First-principles data

Sc2TaC2 (C2/c) by r2SCAN meta-GGA => shear modulus of elasticity 114 GPa, E 272 GPa
La2NiZn (P21/m) by r2SCAN+rVV10 => volume per atom 25 Å3/atom
(101)-oriented strontium lutetium oxide surface (Pnma, orthorhombic) by r2SCAN meta-GGA => surface energy 1.4 J m-2
RbNa2P (Pmmn, orthorhombic) by r2SCAN+rVV10 => formation energy from the elements -0.4 eV/atom
Cu2MgSiTe4 (I-42m, tetragonal) by an optimally tuned hybrid (PBE-based) => tuned percentage of short-range HF exchange 34.5 %, spread of the Wannier function used for tuning 3.05 Å²
ordered Mg0.5Hg0.5Te0.5Se0.5 (R3m, rhombohedral), temperature: 300 by DFT (PBEsol) => lattice thermal conductivity κl parallel to c at T = 300 K from Boltzmann transport calculations with the PBEsol functional 1.37 W/(m K)
ordered Mg0.5Zn0.5O (Pna21, orthorhombic), temperature: 900, bands: hse06, carriers: electrons, doping: 19 by strained cells' stresses (r2SCAN) => P-wave modulus (AMSET input) 198 GPa
Cd2AsI (Pna21) by Boltzmann equation in r2SCAN+rVV10 => Wigner coherence term as a fraction of the total lattice thermal conductivity at 300 K (r2SCAN, Boltzmann transport) 30.00 %, lattice thermal conductivity anisotropy ratio κ_max/κ_min at 300 K (BTE, r2SCAN) 1.31, r2SCAN BTE phonon thermal conductivity κph in the direction of poorest heat conduction at 300 K 0.39 W/(m K), ⟨Γ/ω⟩ (phonon BTE, r2SCAN, 300 K) 7.80 %, mean phonon thermal conductivity κph at 300 K calculated using r2SCAN with van der Waals corrections 0.50 W/(m K)
(104)-oriented NaBi3O4Cl2 surface (Amm2, orthorhombic) by r2SCAN+rVV10 => surface energy 0.7 J m-2
(331)-oriented magnesium silicide surface (Fm-3m, cubic) by r2SCAN meta-GGA => surface energy 0.8 J m-2
Sr4Se3 (R-3m, rhombohedral) by r2SCAN meta-GGA => bulk modulus K 34 GPa
Ta2Ni9Cu (C2/m), (001) surface, no spin by r2SCAN meta-GGA => surface energy 2.1 J m-2
FeCo3Ge (P213, cubic), double counting: fixed, bands: r2scan, kelvin: 600, wavelength: 5000 by r2SCAN+DMFT at 600 K with a fixed double counting => PM-phase bandgap Eg in the DMFT calculation of optical spectra 0.0 eV, DMFT-calculated reflectivity R at λ = 5000 nm 86 %, DMFT-calculated linear absorption coefficient for 5000 nm light 31.7 per μm, conductivity spectral weight from 0 to 0.5 eV in DMFT, normalised to its band-theory value 88 %, α_sol (flat surface, DMFT) 35.2 %, DMFT luminous transmittance of a 10 nm thick metallic film 25 %
HfS2Cl2 (C2/m) by Boltzmann equation in r2SCAN+D4 => Wigner coherence term as a fraction of the total lattice thermal conductivity at 300 K (r2SCAN, Boltzmann transport) 1.78 %, average lattice thermal conductivity at 300 K from the Boltzmann transport equation with r2SCAN 5.33 W/(m K), mode-averaged phonon linewidth normalized by frequency at 300 K in r2SCAN with van der Waals corrections 1.4 %, r2SCAN BTE phonon thermal conductivity κph in the direction of poorest heat conduction at 300 K 0.99 W/(m K), lattice thermal conductivity anisotropy κ_max/κ_min at 300 K (dispersion-corrected r2SCAN) 9.2
Ba6Ni25S27 (Pm-3m, cubic) by r2SCAN meta-GGA (remark: the magnetic order is undecided) => net magnetic moment μ 0.0 μB per atom
Mg3In2Se6 (R-3m, rhombohedral), temperature: 600, bands: hse06, carriers: electrons, doping: 19 by perturbation theory (r2SCAN) => electronic contribution to the dielectric constant as entered in AMSET 6.2
Cu2InAlTe4 (I-4), temperature: 300 by Boltzmann equation in the hybrid HSE06 => average lattice thermal conductivity at 300 K from the Boltzmann transport equation (HSE06) 6.71 W/(m K), HSE06 Boltzmann-transport lattice thermal conductivity κl along the poorest-conducting direction at 300 K 6.68 W/(m K), anisotropy factor κ_lat(max)/κ_lat(min) at T = 300 K from the BTE with the HSE06 hybrid functional 1.01, HSE06-BTE average phonon linewidth normalized by frequency at 300 K 1.30 %, off-diagonal share of the lattice thermal conductivity at 300 K in an HSE06 BTE calculation 1.00 %
Sc2MoO6 (P42/mnm) by r2SCAN+U => shear modulus of elasticity 90 GPa, E 234 GPa
Sr2CeO4 (Pbam) by a photodiode's simulation (drift-diffusion, with HSE06's gap and AMSET on r2SCAN's bands) => PD bandwidth 0.57 GHz, η × f_3dB 0.56 GHz, saturation current density J_sat 167.0 A/cm², quantum efficiency at a wavelength of 266 nm 100 %
AlGeO3 (P-31m, trigonal), temperature: 300, mass of: Al, mass: 69.7 by Boltzmann equation in r2SCAN, with Al's mass set to 69.7 => directionally averaged κL at 300 K from the r2SCAN phonon BTE with one element's mass altered 40.25 W/(m K), lattice thermal conductivity along the most conductive direction at 300 K (BTE, r2SCAN, atomic mass of one element changed) 47.36 W/(m K), lowest directional κL at 300 K (r2SCAN, phonon BTE, mass of one element altered) 26.03 W/(m K), κ_lat anisotropy ratio (max/min) at 300 K from the r2SCAN phonon BTE with mass substitution on a single element 1.82, isotopically pure average lattice thermal conductivity at 300 K (r2SCAN, BTE, one element's mass changed) 41.01 W/(m K), r²SCAN BTE mode-averaged phonon linewidth normalized by frequency at 300 K with mass substitution on one element 0.80 %
Cu3Ag2 (I4/mmm) by r2SCAN meta-GGA => bulk modulus K 130 GPa
chalcopyrite ZnGeSb2 (I-42d) by r2SCAN meta-GGA => net magnetic moment μ 0.0 μB per atom
Nd2NiO4 (P42/ncm) by r2SCAN meta-GGA (remark: 4f moments left out) => net magnetic moment μ 0.0 μB per atom
LaCoN3 (P4mm, tetragonal), spin polarization neglected by r2SCAN meta-GGA => ρ_calc 6.61 g/cm^3, cohesive energy per atom 4.67 eV/atom, electronic density of states at the Fermi level N(EF) 0.897 per eV per atom
NbO (Pm-3m) by r2SCAN meta-GGA => volume per atom 12 Å3/atom [experiment: volume 12.44 Å³/atom (diffraction)]
nickel triphosphide (Im-3, cubic) by r2SCAN meta-GGA => formation energy from the elements -0.3 eV/atom [experiment: formation enthalpy -39.318 kcal/mol (298 K)]
Au4InSb3 (P-6m2), (10-13) surface by r2SCAN+rVV10 => surface energy 0.7 J m-2
Li2CdGeO4 (Pmn21) by r2SCAN+rVV10 => conduction-band density of states effective mass 0.36 m_0, hole density-of-states effective mass 6.38 m_0, smallest splitting between the lowest and next conduction bands near the conduction band minimum 2.71 eV, electron effective mass in the lightest direction 0.33 m_0, electron effective mass in the heaviest direction 0.40 m_0, splitting between the spin-up and spin-down conduction band minima 0.00 eV
Mg4VO5 (C2/m, monoclinic), temperature: 300 by r2SCAN+U => 4-phonon to total scattering rate ratio τ_4ph⁻¹/τ_tot⁻¹ for heat-carrying modes (phonon BTE, r2SCAN+U, 300 K) 6.4 %, MFP above which phonons contribute half of κL at 300 K from the Boltzmann transport equation with r²SCAN+U 47.2 nm
double perovskite lanthanum magnesium titanate by r2SCAN meta-GGA => ρ_calc 6.06 g/cm^3, decomposition energy (negative if stable) -29 meV atom⁻¹, cohesive energy per atom 6.70 eV/atom
Fe3Pb (Pmmn, orthorhombic) by r2SCAN meta-GGA => formation energy from the elements 0.3 eV/atom
CdAl5O8 (F-43m), (111) surface by r2SCAN meta-GGA (remark: perhaps lowered by a distortion) => surface energy 0.5 J m-2